Computed values

## AlGa$_{3}$PSb$_{3}$ (No. 156), (11$\bar{2}$0) slab, film thickness 8.4 Å
r²SCAN results
specific surface energy: 0.48 J m-2

## Cu$_{2}$NbZn$_{3}$ (No. 123), (110) slab, film thickness 6.0 Å
PBEsol results
specific surface energy: 1.80 J m-2

## HgLaPd$_{4}$ (No. 216)
BEEF-vdW results
computed electronic band gap: 0.00 eV

## GaGeNb$_{6}$ (No. 200)
r²SCAN results
D$_{calc}$: 8.497 g/cm3
avg. NN distance r$_{NN}$: 2.623 Å
a: 5.152 Å
Ge–neighbour distance averaged over the 12 closest atoms: 2.872 Å
Ga–neighbour distance averaged over the 12 closest atoms: 2.889 Å

## Al$_{2}$BaSi$_{2}$ (No. 139), (101) slab, film thickness 16.0 Å
SOGGA results
specific surface energy: 0.90 J m-2

## K$_{2}$S$_{3}$Te (No. 14), Se substituting for Te, on 1 of 4 sublattice sites
PBEsol results
computed largest spacing between adjacent energy levels near the Fermi level: 2.108 eV
computed gap between the highest occupied and lowest unoccupied levels: 2.108 eV

## CdKNaS$_{4}$Sn (No. 82), (100) slab, film thickness 13.9 Å
HSE06 results
computed electronic band gap: 2.94 eV

## Al$_{4}$GaInP$_{6}$ (No. 156), neutral antisite Al on the In sublattice, 48-atom simulation cell, with respect to the elemental phases
r2SCAN+D4 results
formation enthalpy: -0.99 eV

## Co$_{4}$Fe$_{5}$TiVW (No. 1)
PBEsol results
Fe–neighbour distance averaged over the 12 closest atoms: 2.495 Å

## CaF$_{5}$Pd (No. 15), O substituting for F (site 1 of 3), with 3.33% oxygen
r²SCAN results
a: 9.189 Å
lattice parameter b: 6.403 Å
cell length c: 8.064 Å

## Ti$_{4}$W (No. 11)
r²SCAN results
average volume per atom: 16.8 A^3/atom

## HfFeRhAl, (110) film, about 9 Å thick, with In for the outermost Al
HSE12 results
computed electronic band gap: 0.00 eV

## VSnPt2Se8 (P2/m), Nb substituting for Sn, 1 in 4
rVV10 results
remark: doubtful: the cells may differ in a second way, such as a distortion that only some of them made, so their differences needn't come from the stated change
density of states N(E) averaged over approximately E$_{F}$ ± 0.4 eV: 0.395 states/eV per atom
DOS spin polarization near E$_{F}$: 29.39 %
total spin moment m$_{s}$ of the cell: 4.779 μB
highest spin magnetic moment among all atomic sites: 1.308 μB

## Zr2TiC2 (C2/m), neutral Ti vacancy, 30-atom cell, from the pure elements
HSE06 results
remark: doubtful: it includes the strain energy of another functional's geometry
formation enthalpy: 4.92 eV

## Ge$_{4}$Se$_{3}$Te (No. 11), 2D sheet, 1 ML
HSE12s results
ionization potential (IP): 4.75 eV

## Co$_{4}$Ge$_{3}$Hf$_{6}$Si$_{3}$ (No. 38)
SevenNet-0 (machine-learned potential) results
average volume per atom: 15.7 A^3/atom

## CdHg$_{2}$Te$_{6}$Zn$_{3}$ (No. 8), neutral Hg self-interstitial, 36-site supercell
r²SCAN results
computed largest spacing between adjacent energy levels near the Fermi level: 0.562 eV
computed gap between the highest occupied and lowest unoccupied levels: 0.562 eV

## C$_{7}$Hf$_{5}$Ti$_{2}$ (No. 2), Zr substituting for Hf (site 3 of 3), on 1 of 10 sublattice sites
r²SCAN results
a: 3.229 Å
lattice parameter b: 7.227 Å
cell length c: 7.900 Å
⟨d$_{NN}$⟩ (dopant site, 6-fold coordination): 2.324 Å
change in cell volume per atom: 0.337 %

## Cu$_{2}$Zn$_{3}$ (No. 43), (100) slab, film thickness 6.5 Å
HSEsol results
remark: doubtful: the cells may differ in a second way, such as a distortion that only some of them made, so their differences needn't come from the stated change
WF: 4.78 eV

## SrMg2Rh (R3m), (11-20) surface, 6.9 Å film
HISS results
WF: 3.10 eV

## N$_{7}$Nb$_{2}$Ti$_{3}$W$_{2}$ (No. 156)
HSE03 results
density of states N(E) averaged over approximately E$_{F}$ ± 0.4 eV: 0.295 states/eV per atom

## Au$_{2}$MgSc (No. 225), neutral antisite Mg on the Au sublattice, 64-atom simulation cell, with respect to the elemental phases
HSE06 results
remark: doubtful: it includes the strain energy of another functional's geometry
formation enthalpy: 1.25 eV

## Rh (No. 166)
r2SCAN+SOC results
average volume per atom: 13.8 A^3/atom
measured: Rh (Fm-3m): volume 13.75 Å³/atom (diffraction)

## Cu$_{3}$Ge (No. 194)
PBEsol results
ΔE$_{f}$: -0.03 eV atom⁻¹